DFT results

crystal & space group & system & lab value & theory & calculated minimum vertical band gap [eV] \\
\hline
SrHfO$_3$ & Imma & - & SrHfO3 (Pnma): band gap 6.1 eV (film, spectroscopic ellipsometry) & LAK & 4.854 \\
cubic BaSnO$_3$ & Pm$\bar{3}$m & - & smallest direct gap 3.57 eV (cubic perovskite, single crystal, 300 K, STEM-EELS) & LDA & 1.124 \\
hexagonal Ge$_2$Sb$_2$Te$_5$ & - & - & optical gap 0.5 eV (hexagonal) & HSE06@PBE & 0.661 \\
Mg$_3$Zn$_4$O$_7$ & R3m & (11$\bar{2}$0) plane strained biaxially by +2% & - & PBE & 1.014 \\
wurtzite ZnO & P6$_3$mc & [11$\bar{2}$0] axis strained uniaxially by -0.75% & unstrained ZnO (wurtzite, P63mc): band gap 3.2 eV & HSE06@PBE & 2.567 \\
Pb3Ti2SnO9 & P4/mmm & at 12 GPa & - & PBEsol+U & 2.020 \\
Sn$_2$HfGeAs$_4$ & Cm & - & - & PBEsol & 0.609 \\
CdSnO$_2$ & P4mm & - & - & HSE06@PBE & 1.458 \\
SiHfO$_4$ & P4/nbm & - & - & PBEsol & 4.054 \\
In$_2$O$_3$ & C2/m & - & In2O3 (Ia-3): band gap 2.6 eV & PBEsol & 0.896 \\
CrSi$_2$ & P6$_4$22 & - & smallest direct gap 0.67 eV (optical absorption) & r2SCAN+rVV10 & 0.791 \\
MgSnS$_2$ & - & 2D slab & - & HSE06 & 2.466 \\
GaAlN$_2$ & P3m1 & (0001) plane strained biaxially by -2.4% & - & GW (G0W0@LDA) & 4.266 \\
CdZn$_2$O$_3$ & I$\bar{4}$m2 & +1.5% biaxial (001) strain at constant perpendicular cell length & - & PBE & 0.183 \\
LaAgTa$_2$O$_7$ & I$\bar{4}$m2 & [110] axis strained uniaxially by -2% & - & r2SCAN+D3(BJ) & 1.670 \\
Sc$_2$GaAlO$_6$ & P$\bar{6}$m2 & [0001] axis strained uniaxially by -0.8% & - & HSE06 & 5.223 \\
MgTaNbO$_6$ & P$\bar{4}$2$_1$m & [001] axis strained uniaxially by -0.8% & - & LAK & 2.989 \\
BiTeCl & P6$_3$mc & (0001) plane strained biaxially by +3% & unstrained BiTeCl (polar hexagonal layered, P63mc): band gap 0.7 eV (optical spectroscopy) & r2SCAN+D3(BJ) & 1.233 \\
In3AlO6 & R3 & - & - & PBE0@PBE & 3.865 \\
HfZr$_3$O$_8$ & Amm2 & (001) plane strained biaxially by -2% & - & r2SCAN & 4.914 \\
TiSiC$_2$ & P3m1 & - & - & GW (G0W0@PBE) & 1.405 \\
AgNaO & P4/nmm & - & - & HSE06 & 0.568 \\
CuAu$_2$TeS$_3$I & Cm & using the CuAg$_2$TeS$_3$I cell parameters & - & PBE0 & 1.558 \\
NaAuC$_2$N$_2$ & R$\bar{3}$ & at 2.5 GPa & - & optB88-vdW & 1.002 \\